Calculated properties

SiO2 (P6222)
functional: HSE06
calculated least direct gap: 7.70 eV
experiment: SiO2 (P42/mnm): optical gap 8.75 eV (single crystal, 290 K, optical absorption threshold)

Ni6Pd8In (Cmmm)
functional: r2SCAN
remark: the magnetic order is undecided
largest atomic moment: 1.04 μB
magnetisation: 0.34 T
size of the spin polarisation at Fermi level: 65 %
lead of parallel spins over the best other order: 0.0 meV per magnetic atom

MgAg4Bi2 (P-3)
functional: r2SCAN+rVV10
net magnetic moment: 0.00 μB per atom

Cr2VI6 (Pnnm)
functional: r2SCAN+U+rVV10
net magnetic moment: 1.22 μB per atom

SnSiO4 (P21)
functional: r2SCAN+rVV10
volume: 12.1 Å³ per atom

KBC2O6 (C2)
functional: r2SCAN
volume: 12.1 Å³ per atom

MgSn2Sb2 (P-3m1)
functional: r2SCAN+rVV10
formation energy: -0.15 eV per atom

Co2TeO6 (P-31m)
functional: r2SCAN+rVV10
volume: 10.8 Å³ per atom